DFT results

Crystal	Symmetry	Case	Functional	Result	expt.
RbF3	I4/mcm, tetragonal	-	r2SCAN+rVV10	formation energy from the elements -1.60 eV atom⁻¹	-
Sr4SnTe5	Imm2	gap: HSE06, wavelength: 589, thickness: 500	r2SCAN	calculated Kane energy at the minimum direct band gap 1.97 eV	-
PdIn	Pm-3m, cubic	-	r2SCAN	total solar absorptance of a smooth, flat surface 30 %; quasi-static Q_LSPR (−ε1/ε2) at 633 nm 0.58; 633 nm reflectivity 48 %; daylight transmittance at a film thickness of 10 nm 45 %; reflectance difference between polarizations at 633 nm 0 points; intermediate principal plasma energy normalized to the largest 1	-
Rb2SiO3	Cmcm, orthorhombic	-	a learned potential, harmonic, on a structure that the potential relaxed and DFT didn't	lowest Γ-point optical phonon frequency from a machine-learned potential (negative if imaginary) 74 cm-1; maximum phonon frequency at Γ from a machine-learned interatomic potential (no NAC) 1029 cm-1; MLIP-predicted frequency of the softest cell-doubling mode (negative for an unstable mode) -51 cm-1; MLIP minimum phonon frequency ω_min (negative if imaginary, otherwise 0) -51 cm-1; upper limit of the phonon spectrum predicted by an ML potential 1094 cm-1	-
SeBr2Cl2	P2/c	-	an independent-particle absorption spectrum (r2SCAN+rVV10, shifted to HSE06's gap)	birefringence (λ = 589 nm) 0.647; refractive index at 589 nm 2.75; calculated optical absorption edge minus bandgap 0.06 eV	-
CaMgZnN2	P-3m1, trigonal	-	r2SCAN	static dielectric constant κ 18.1	-
KTlCu2O2	Imm2, orthorhombic	-	r2SCAN	magnetization M 0.00 μB per atom	-
W2B3	Cmcm, orthorhombic	-	r2SCAN	calculated density 14.17 g cm⁻³; cohesive energy Ec 7.09 eV atom⁻¹; Fermi-level density of states 0.356 per eV per atom	-
ScTa2AlC2	P63/mmc	-	PBEsol	magnetization M 0.00 μB per atom	-
MoNiP2	P63/mmc, hexagonal	-	r2SCAN	formation energy from the elements -0.63 eV atom⁻¹	-
BaMgBi2	P21/m, monoclinic	-	r2SCAN+rVV10	formation energy from the elements -0.82 eV atom⁻¹	-
SrAlSiH	P3m1, trigonal	-	r2SCAN+rVV10	calculated Kane energy at the minimum direct band gap 1.43 eV; calculated optical absorption edge minus bandgap 0.63 eV	-
BaOs2P2	I4/mmm, tetragonal	-	optB86b-vdW	volume per atom 19.9 A^3/atom	-
HfSe3	P21/m	-	HSE06+D3	formation energy from the elements -1.21 eV atom⁻¹	-
Nb2Al	P-3m1, trigonal	-	r2SCANh	formation energy from the elements -0.20 eV atom⁻¹	-
CaPt3As	I4mm, tetragonal	-	linear response in r2SCAN	total EPC strength 0.49	-
BaBiI	P4/nmm, tetragonal	-	r2SCAN, from the optical spectrum	plasma frequency ωp of the free electrons 4.65 eV	-
Ba2AuAs	Fm-3m	element: Ba	PET-OMAD, harmonic (on a structure that the potential relaxed and DFT didn't)	lowest Γ-point optical phonon frequency from a machine-learned potential (negative if imaginary) 54 cm-1; maximum phonon frequency at Γ from a machine-learned interatomic potential (no NAC) 104 cm-1; MLIP-predicted frequency of the softest cell-doubling mode (negative for an unstable mode) 35 cm-1; MLIP minimum phonon frequency ω_min (negative if imaginary, otherwise 0) 0 cm-1; upper limit of the phonon spectrum predicted by an ML potential 136 cm-1; average phonon frequency from a machine-learning interatomic potential 72 cm-1	-
K2NiF4-type Sr2ZrO4	-	-	r2SCAN	optical permittivity ε_opt 3.88	-
YNiF7	P312	-	r2SCAN+U	volume per atom 14.3 A^3/atom	-
KAgBr4	I4/mcm, tetragonal	-	r2SCAN+rVV10	principal component of the electric field gradient at the bromine nucleus 56.63 10²¹ V/m²; field-gradient asymmetry (Vxx − Vyy)/Vzz at the Br nucleus 0.17; bromine-79 nuclear quadrupole resonance (NQR) frequency 212.4 MHz; ⁷⁹Br NQCC 422.7 MHz	-
Na3PO4	C2	-	r2SCAN+rVV10	volume per atom 12.8 A^3/atom	-
SrRh2Si2	I4/mmm, tetragonal	-	r2SCAN	ρ(300 K) for 8 nm × 8 nm wire from r2SCAN 27.1 μΩ·cm	-
BaZn	Pm-3m	-	r2SCAN	energy width ΔE of the transparent range above the lowest plasmon resonance 0.00 eV; width of the photon-energy range with indefinite permittivity 0.00 eV; C* 8; CIELAB L* 82; red–green coordinate a* -5; CIELAB b* -7	-
Cs2PtS2	Immm, orthorhombic	-	r2SCAN+rVV10	calculated density 6.14 g cm⁻³; energy relative to the most stable decomposition products -88 meV atom⁻¹; cohesive energy Ec 3.89 eV atom⁻¹	-
MoSeS	P3m1, trigonal	-	r2SCAN+rVV10, harmonic	r2SCAN frequency of the lowest optical mode at Γ (negative values denote imaginary frequencies) 10 cm-1; highest q = 0 phonon frequency from the analytic part of the r2SCAN dynamical matrix 462 cm-1; DFT (r2SCAN) frequency of the lowest-lying period-doubling lattice mode (imaginary taken as negative) -259 cm-1; r2SCAN+vdW most imaginary phonon frequency (negative, or 0 if there are no imaginary modes) -259 cm-1; maximum phonon frequency (r2SCAN) 462 cm-1	MoSeS (Janus 2H-type monolayer, P3m1): highest zone-centre phonon 441 cm⁻¹ (monolayer, 298 K, Raman)
Na3BO3	Pnnm	-	r2SCAN	formation energy from the elements -2.14 eV atom⁻¹	-
AgAlS2	P3m1, trigonal	-	DD-r2SCANH with spin-orbit coupling	calculated band gap Eg 3.22 eV	AgAlS2 (I-42d): band gap 3.13 eV (single crystal, room-temperature gap)
SiCH2Br2	Ama2, orthorhombic	-	r2SCAN+rVV10	ω_max(Γ) without LO-TO splitting 3056 cm-1; position of the strongest Raman peak between 120 and 400 cm⁻¹ 344 cm-1; Raman scattering efficiency of the strongest peak in the 120–400 cm⁻¹ range 215.6 10⁻⁹ per cm and steradian; total Raman scattering efficiency in the 120–400 cm⁻¹ range (excluding LO modes) 355.9 10⁻⁹ per cm and steradian; area of the dominant Raman band in the 120–400 cm⁻¹ window normalised to the whole-spectrum area 31 %	-
NaCu2S2	C2/m, monoclinic	-	r2SCAN+rVV10	magnetization M 0.00 μB per atom	-
wurtzite ZnTe	P63mc, hexagonal	-	r2SCAN	mh* along the heaviest direction 1.057 m_0; energy separation between the highest and second-highest valence bands at the VBM k-point 0.00 eV; n-type Nv*K* 0.9	ZnTe (F-43m): hole mass 0.6 m_e (300 K)
rhombohedral perovskite RbGeI3	-	-	HSE06	calculated smallest direct band-gap energy Eg,dir 1.00 eV	-